crystal, space group, system, method, remark, result, observed
lithium chloride, "P63/mmc, #194", -, GGA-PBE, -, static dielectric constant 13.3, LiCl (Fm-3m): static permittivity = 10.62 (at 166 kHz)
GeSi3O8, "C2/m, #12", -, r²SCAN, doubtful: it includes the strain energy of another functional's geometry, formation energy per atom -2.63 eV per atom, -
NbCrN2, "P-6m2, #187", -, PET-OMat-S (machine-learned potential), -, frequency of the lowest Γ-point optical mode (negative values denote imaginary frequencies) 204.2 cm^-1, -
CuBiNF, "P3m1, #156", -, r²SCAN, -, formation energy per atom -0.29 eV per atom, -
Ti3Nb3Al2C4, "P-3m1, #164", +1% (0001) biaxial strain, MACE-MPA-0 (machine-learned potential), -, atomic volume 13.3 Å3/atom, -
NaZnP, "P4/nmm, #129", +1.5% axial strain in the [001] direction, GGA-PBEsol, -, energy difference ΔE with respect to the unstrained lattice 0.692 meV/atom; applied uniaxial stress (σ > 0 for tension) 0.997 GPa, -
Li2CdSnPb2, R3m, -, GGA-PBE, -, atomic volume 25.5 Å3/atom, -
Li2TaNbO6, "R3, #146", +1.6% (0001) biaxial strain, r²SCAN, -, harmonic mean of the directional hole effective masses 2.008 m_0, -
CsCl-type MnZn, -, -3.6% (001) biaxial strain, PET-OMat-S (machine-learned potential), -, energy difference ΔE with respect to the unstrained lattice -4.582 meV/atom; mean in-plane stress (negative in compression) 2.121 GPa, -
MoFeIr2B2, Pmn21, -, RPBE, -, D(E) averaged from about 0.4 eV below to about 0.4 eV above E_F 0.559 states/eV per atom; spin polarization ratio near the Fermi energy -3.97 %; maximum site-projected spin moment 2.286 μ_B, -
L12 triiron aluminide, "Pm-3m, #221", FM ordering, AM05, -, D(E) averaged from about 0.4 eV below to about 0.4 eV above E_F 0.741 states/eV per atom; spin polarization ratio near the Fermi energy -30.02 %; maximum site-projected spin moment 2.292 μ_B, "Fe3Al (bcc, CsCl superlattice): ordered moment = 1.46 μB (for Fe, Fe I site)"
HfWO4, "Cmmm, #65", -3% axial strain in the [001] direction, r²SCAN, -, atomic volume 11.8 Å3/atom, -
MgZnAl4O8, "F-43m, #216", -2% axial strain in the [001] direction, rigid-ion Morse (force field), -, energy difference ΔE with respect to the unstrained lattice 1.478 meV/atom; applied uniaxial stress (σ > 0 for tension) -2.459 GPa, -
SnZnO2, "P4mm, #99", under an applied pressure of 1 GPa, r2SCAN+D3(BJ), -, unit cell dimension a 3.855 Å; c lattice constant 12.12 Å; D_calc 5.975 g/cm³; mean nearest-neighbour distance 2.082 Å; minimum first-shell coordination distance d_min of Sn 2.211 Å; longest Sn bond length in the first coordination shell 2.246 Å, -
Ni3Ag3In2, "R3m, #160", under an applied pressure of 3 GPa, GGA-PBEsol, -, atomic volume 14.8 Å3/atom, -
Fe2SSe, "P-6m2, #187", -, LDA, -, D(E) averaged from about 0.2 eV below to about 0.2 eV above E_F 0.943 states/eV per atom; Fermi velocity averaged over the Fermi surface 2.681 10⁵ m/s, -
monoclinic Ba2BiTaO6, -, -, PBE0@PBE, -, calculated E_g 4.27 eV, "Ba2BiTaO6 (R-3): band gap = 3.2 eV (film, 40 nm, optical absorption)"
Ga2AlAs3, "Cm, #8", -, SevenNet-0 (machine-learned potential), -, configurational energy relative to the ordered Cm structure containing 50% unlike pairs 2.952 meV/atom, -
HfZrSiGe, "Pmm2, #25", -, GGA-PBE, -, D_calc 8.257 g/cm³; mean nearest-neighbour distance 2.735 Å; unit cell dimension a 3.944 Å; cell length b 7.582 Å; c lattice constant 4.982 Å; average distance from the Zr site to its 12 nearest neighbors 3.023 Å, -
AgInAu2Sn, "P3m1, #156", -, LDA, -, D(E) averaged from about 0.2 eV below to about 0.2 eV above E_F 0.363 states/eV per atom, -
InGa3P3As, "P3m1, #156", -, revPBE, -, calculated smallest direct gap 0.677 eV, -
CrTaTe4, "P2/m, #10", FM ordering, HSE, -, maximum site-projected spin moment 3.270 μ_B, -
WMoS4, P-6m2, -, LDA, -, calculated smallest direct gap 1.559 eV, "Mo0.5W0.5S2 (alloy, P63/mmc): smallest direct gap = 1.86 eV (300 K, A exciton transition energy, exciton binding not added)"
LaPdFeGe2, "F222, #22", -, GGA-PBEsol, -, longest Ge bond length in the first coordination shell 2.600 Å, -